Ta3Nb3Pb2 (R32) was studied in GGA-PBEsol, where its mean atomic volume equals 18.7 Å3/atom.

Within PET-MAD-S 1.6 (machine-learned potential), tetragonal ReW7 (P-4m2) is found to have a polycrystalline shear modulus in the Voigt-Reuss-Hill approximation of 126.6 GPa, a Hill Young's modulus E_H of 325.1 GPa, a C11 of 475.1 GPa, a C12 of 135.7 GPa, a C13 of 121.0 GPa and a C33 of 559.4 GPa.

Within PET-OMat-S+D3(BJ) (machine-learned potential), trigonal ordered MoS0.25SeTe0.75 (P3m1) (+3% (0001) biaxial strain) is found to have an E_strain of 22.03 meV per atom and a mean biaxial stress (tension positive) of 5.356 GPa.

Within GGA-PBE, tetragonal Mn3S2Se (I-4m2) (remark: not the ground state) is found to have a net magnetization of 2.48 μ_B/atom.

Within PBE+D3, ilmenite NaBiO3 (R-3) (+3.6% shear strain between [11-20] and [1-100]) is found to have an E_strain of 2.144 meV per atom and a shearing stress of 1.300 GPa.

tetragonal ordered Ba0.5Ca0.5WO4 (I-4) was studied in PET-MAD-S 1.6 (machine-learned potential), where its B_0 equals 74 GPa.

trigonal HfSSe (P-3m1) was studied in r2SCAN+rVV10, where its theoretical direct gap E_g,dir equals 1.299 eV.

trigonal AuIn4Ni3 (P3m1) was studied in GGA-PBEsol, where its density ρ equals 9.835 g cm⁻³, its avg. NN distance r_NN equals 2.577 Å, its unit-cell parameter a equals 3.201 Å, its unit cell dimension c equals 15.84 Å and its average nearest-neighbor distance at the 6-coordinate Ni site equals 2.518 Å.

wurtzite CuI (P6_3mc) (+1.6% [0001] uniaxial strain) was studied in B3LYP, where its theoretical direct gap E_g,dir equals 2.645 eV. When unstrained CuI (F-43m) is measured, the band gap is 3.12 eV.

Within r²SCAN, rhombohedral BiSbSe3 (R3m) (remark: doubtful: it includes the strain energy of another functional's geometry) is found to have an E_form of 0.11 eV atom⁻¹.

Within r²SCAN, SnSe (P42/mmc) is found to have a density ρ of 5.432 g cm⁻³, an avg. NN distance r_NN of 2.808 Å, a unit-cell parameter a of 3.840 Å, a unit cell dimension c of 8.194 Å and an average nearest-neighbor distance at the 4-coordinate Sn site of 2.808 Å. Experimentally, SnSe (orthorhombic, Pnma) has a density of 6.18 g/cm³.

Mo4Se7Te (Cm) (+1% uniaxial strain along [001]) was studied in r2SCAN+D3(BJ), where its unit-cell parameter a equals 26.97 Å, its lattice parameter b equals 3.323 Å, its unit cell dimension c equals 5.821 Å, its density ρ equals 6.938 g cm⁻³, its avg. NN distance r_NN equals 2.544 Å and its shortest Te–X distance (X in the first shell) equals 2.699 Å.